DFT results

ordered GeSe0.5S0.5 (P2_1/m) by hybrid DFT (HSE06) → calculated band gap 1.54 eV; vs experiment: GeSe0.5S0.5 (alloy, Pnma): band gap = 1.28 eV (optical absorption)
Th4AuAs3 (Cmcm) by r²SCAN+rVV10 → calculated band gap 0.00 eV
CoThCl6 (C2/c) by r²SCAN+U → calculated band gap 3.17 eV
Li6LaAs3 (R-3m) by hybrid DFT (HSE06) → calculated band gap 0.92 eV
Cu2Hg2SnO5 (C2/c) by r²SCAN+rVV10 → calculated band gap 0.62 eV
InGe2Sb (I-42d) by hybrid DFT (HSE06) → calculated band gap 0.00 eV
NiSi(BO3)2 (R-3) by hybrid DFT (HSE06) → calculated band gap 5.78 eV
ordered RuSe0.5S1.5 (R-3) by hybrid DFT (HSE06) → calculated band gap 1.38 eV
Cs3CaInSn3 (Pnma) by DFT (r2SCAN) → calculated band gap 1.00 eV
TaMo2GaB4 (Pmmm) by DFT (r2SCAN) → calculated band gap 0.00 eV
Mg3Ti2VN6 (C2/m) by DFT (r2SCAN) → calculated band gap 0.00 eV
Ca2PbTe3 (I4/mmm) by hybrid DFT (HSE06) → calculated band gap 1.70 eV
Mg2TiO3 (Immm) by r²SCAN+U → calculated band gap 1.18 eV
MnOCl (manganese(III) oxychloride) (P2_1/m) by r²SCAN+rVV10 → calculated band gap 0.82 eV
Tm2Cr2O7 (P2_1) by r²SCAN+U (remark: 4f levels left out) → calculated band gap 0.89 eV
Mn2IrO6 (P2_1/c) by r²SCAN+U → calculated band gap 0.00 eV
La2FeS4 (P-1) by r²SCAN+rVV10 → calculated band gap 0.43 eV
VSCl (I4_1md) by hybrid DFT (HSE06) → calculated band gap 1.74 eV
KInSe2 (C2/c) by hybrid DFT (HSE06) → calculated band gap 2.53 eV; vs experiment: KInSe2 (C2/c): optical gap = 2.71 eV (at an unstated temperature, from a Tauc plot of absorption, on a film)
BaGdYSiTe2 (P3m1) by hybrid DFT (HSE06) → calculated band gap 0.08 eV
Li22Cu4O13 (I4/m) by DFT (r2SCAN) → calculated band gap 2.95 eV
CsInTe2 (I4/mcm) by r²SCAN+rVV10 → calculated band gap 1.49 eV; vs experiment: band gap = 2.16 eV
ZnGa2TiO6 (C2/m), no spin by DFT (r2SCAN) → calculated band gap 2.90 eV
RbPO3 (rubidium polyphosphate) (C2/c) by an optimally tuned hybrid with spin-orbit coupling → calculated band gap 9.00 eV